{"compound": "La3YB4S12", "space_group": "Pm", "method": "DSH", "computed bandgap [eV]": 3.2}
{"compound": "Ti6Al2O", "space_group": "Fm-3m", "method": "HSE06", "average volume per atom [A^3/atom]": 15}
{"compound": "LaCuSnS3", "space_group": "P21/m", "method": "HSE06", "remark": "doubtful: this method may have relaxed the cell to another structure than the given one", "computed lowest direct bandgap [eV]": 2.419, "hole conductivity effective mass (directional harmonic mean) [m_0]": 1.033}
{"compound": "ZnHg4SSeTe3", "space_group": "Cm", "method": "MACE-MPA-0 (machine-learned potential)", "formation enthalpy [eV atom⁻¹]": -0.2}
{"compound": "InB4PSbAs3", "space_group": "P1", "method": "PBEsol", "me* [m_0]": 0.33}
{"compound": "Ba3Sr3As2PBr3", "space_group": "Cm", "method": "r2SCAN", "highest phonon frequency at q = 0 for the cell used in the calculation [cm^-1]": 218.9, "enthalpy of mixing ΔH_mix from the R3m end members BaSrPBr and BaSrAsBr [meV per atom]": 0.523}
{"compound": "Zr3Pd4Bi3As", "space_group": "I222", "method": "r2SCAN", "average volume per atom [A^3/atom]": 23}
{"compound": "bismuth sulfobromide", "space_group": "P21/m", "method": "HSE06+D3", "computed lowest direct bandgap [eV]": 2.688, "expt.": "BiSBr (Pnma): smallest direct gap 1.97 eV (nanostructure, diffuse reflectance)"}